When BiAl10InBa10 in Pmm2 (biaxially strained by +0.8% in the (001) plane) is calculated with SevenNet-l3i5 (machine-learned potential), the volume is 33.3 Å3/atom.

We ran r²SCAN on ordered GeS0.375Se0.625 in C2/m and found that its volume is 21.2 Å3/atom.

We ran LDA on ordered Mg0.75Zn0.25O in P4/mmm and found that its volume is 9.2 Å3/atom.

When ordered W0.5Mo0.5S2 in Cc is calculated with optB88-vdW, the volume is 18.4 Å3/atom.

When ordered Mo0.75W0.25Se2 in Imm2 is calculated with LDA, the theoretical band-gap energy is 0.76 eV.

In experiments on CdCr2S4 (Fd-3m), the saturation moment per atom is 0.86 μB (spinel). We ran PBE+U on cadmium chromium sulfide thiospinel and found that its total magnetic moment per atom is 0.86 Bohr magnetons per atom.

We ran HSE06@PBE on a sheet of WSSe and found that its theoretical minimum direct band gap is 2.218 eV.

We ran MACE-MPA-0 (machine-learned potential) on SnZr2Ba3O9 in P4/mmm and found that its volume is 15.2 Å3/atom.

When vacancy-ordered double perovskite Rb2SnBr6 in Fm-3m (-0.75% biaxial strain in the (001) plane) is calculated with GGA-PBEsol (remark: doubtful), the directionally averaged hole effective mass (harmonic mean) is 1.024 m_0.

When Al4In2N3Sb3 in P3m1 (in the Ga2Al4N3Sb3 lattice) is calculated with LDA, the near-Fermi-level density of states (DOS, window half-width ≈ 0.4 eV) is 0.275 states/eV per atom.

When Si5GeN8 in Pm is calculated with AM05, the electron band mass is 0.51 m_0.

When Mo3ZrN4 in P-3m1 ([1-100]–[0001] shear strain: +3.38%) is calculated with SevenNet-0 (machine-learned potential), the strain energy E_s is 4.032 meV/atom and the τ is 3.605 GPa.

We ran LDA on GaCaSiH in P3m1 (remark: without LO-TO splitting) and found that its highest phonon wavenumber at q = 0 (without LO–TO splitting) is 1184 cm-1.

When VTaO4 in Cmmm is calculated with GGA-PBEsol, the theoretical band-gap energy is 0.00 eV.

When lithium iron nitride in Ibam (12 GPa) is calculated with GGA-PBEsol, the volume is 7.9 Å3/atom.

When ordered CdSe0.5Te0.5 in P4/mmm is calculated with HSEsol, the theoretical band-gap energy is 0.00 eV.

As measured, SiC (3-layer polytype, F-43m) at ambient pressure has a highest zone-centre phonon of 795 cm⁻¹ (Raman). When 4H-SiC in P63mc (at 12 GPa) is calculated with GGA-PBEsol (remark: without LO-TO splitting), the highest phonon wavenumber at q = 0 (without LO–TO splitting) is 955 cm-1.

We ran GGA-PBE on HfTiSiGe in Pmma and found that its θ_D from the mean sound velocity is 277.2 K.

When GaLi in Fd-3m is calculated with LDA (remark: doubtful), the near-Fermi-level density of states (DOS, window half-width ≈ 0.2 eV) is 0.111 states/eV per atom.

We ran LDA on Ga3B2N5 in I-4m2 (+4.5% shear strain between [001] and [110]) (remark: doubtful) and found that its electron band mass is 0.38 m_0.

In experiments on PtTe (P63/mmc), the volume is 19.93 Å³/atom (diffraction). When PtTe in P42/mmc is calculated with SCAN, the volume is 25.7 Å3/atom.

We ran PBE+D3(BJ) on InAlSe2 in Cm and found that its lattice parameter a is 11.37 angstrom, its lattice parameter b is 3.941 angstrom, its lattice parameter c is 13.63 angstrom, its crystallographic density D_x is 5.215 g/cm^3, its mean nearest-neighbor separation is 2.567 angstrom and its lattice parameter β (conventional cell) is 110.3 deg.

We ran GGA-PBEsol on Zr2LaNaO6 in Imm2 and found that its theoretical band-gap energy is 3.77 eV.

Measurements on unstrained Ru (P63/mmc) find a volume of 13.57 Å³/atom (diffraction). We ran EAM (force field) on hcp ruthenium (biaxially strained by -0.5% in the (0001) plane) and found that its volume is 13.5 Å3/atom.